compound & symmetry & case & theory & remark & result & measured \\
\hline
tetragonal Pt2Si & - & - & hybrid DFT (HSE06) & - & calculated energy gap 0.00 eV & - \\
Li2RuIrNi2Ga2 & P-4m2 & (1,1) superlattice & WC & - & calculated energy gap 0.00 eV & - \\
Rb4CuAgP2 & C2/m & (1,1) superlattice & DFT (r2SCAN) & - & me* 0.47 m₀ & - \\
CuHg2GaSe2S2 & Fmm2 & (1,1) superlattice & DFT (PBEsol) & - & formation energy per atom -0.36 eV/atom & - \\
Co3Ni3Cu2 & Pmn21 & (2,2) superlattice & EAM (force field) & - & volume 11.3 Å3/atom & - \\
IrPb2 & Fm-3m & - & RPA@r2SCAN & - & formation energy per atom 0.14 eV/atom & - \\
VCrN & P31m & (1,1) superlattice & r2SCAN+rVV10 & - & formation energy per atom -0.72 eV/atom & - \\
Sr2Y2CuAgSeSTe4 & Amm2 & (1,1) superlattice & DFT (PBEsol) & - & directional harmonic mean hole mass ⟨1/mh*⟩⁻¹ 0.296 m₀ & - \\
Sc4Ru2LiCu & P4/mmm & (1,1) superlattice & optB86b-vdW & - & electronic DOS in a window of about ±0.4 eV centered on the Fermi energy 0.601 states/eV per atom & - \\
InAl2NAsP & Pc & (2,2) superlattice & optB88-vdW & doubtful: it includes the strain energy of another functional's geometry & formation energy per atom -0.48 eV/atom & - \\
VZnCd2 & P4/mmm & - & PBEsol+DMFT & - & max. long-lived d moment (PM state) 3.270 Bohr magnetons; largest instantaneous d-shell moment m_inst 3.578 Bohr magnetons & - \\
CaTlSCl & - & 2D sheet & hybrid DFT (HSE06) & doubtful & VBM depth below vacuum 7.60 eV & - \\
Fe3AlSi2 & P4/mmm & - & PET-OMat-S (machine-learned potential) & - & elastic tensor component C44 122.5 GPa; ν_VRH 0.255; longitudinal wave speed cL in a polycrystal 7.670 km s⁻¹; aggregate shear-wave velocity VS 4.401 km s⁻¹; Debye temperature from elastic constants 657.3 K & - \\
CoCuF4 & Cmmm & (1,1) superlattice & PET-OMat-S (machine-learned potential) & - & volume 11.8 Å3/atom & - \\
LaZrMn4 & Pmma & (2,2) superlattice & PBEsol+DMFT & - & max. long-lived d moment (PM state) 2.295 Bohr magnetons; largest instantaneous d-shell moment m_inst 2.873 Bohr magnetons & - \\
CaLaTeSe & P4mm & 4 + 4 superlattice & hybrid DFT (HSE06) & - & electronic DOS in a window of about ±0.4 eV centered on the Fermi energy 0.318 states/eV per atom & - \\
ordered Si0.5Ge0.5S2 & P-3m1 & (1,1) superlattice & PET-OMAD-S+D3(BJ) (machine-learned potential) & - & elastic tensor component C44 14.80 GPa; ν_VRH 0.246 & - \\
fluorite CaF2 & - & - & PET-MAD-S 1.6 (machine-learned potential) & - & volume 13.5 Å3/atom & volume 13.59 Å³/atom (diffraction) \\
Sr2LiAgIn4Sn2 & Amm2 & (1,1) superlattice & PET-OMat-S (machine-learned potential) & - & formation energy per atom -0.38 eV/atom & - \\
Sr2Ag2Bi2Se3S3 & P-1 & (2,2) superlattice & DFT (r2SCAN) & - & volume 26.2 Å3/atom & - \\
Hf2IrPdSi2 & Pmc21 & (1,1) superlattice & PET-OMAD-S (machine-learned potential) & - & formation energy per atom -1.06 eV/atom & - \\
CdSnN2 & I-42d & - & vdW-DF2 & doubtful: it includes the strain energy of another functional's geometry & formation energy per atom 0.19 eV/atom & - \\
ordered IrSn0.5Ge0.5 & Pmma & (1,1) superlattice & MS2 & doubtful: it includes the strain energy of another functional's geometry & formation energy per atom -0.18 eV/atom & - \\
Sr2Mg4CuAu & Amm2 & (1,1) superlattice & DFT (r2SCAN) & - & volume 25.7 Å3/atom & - \\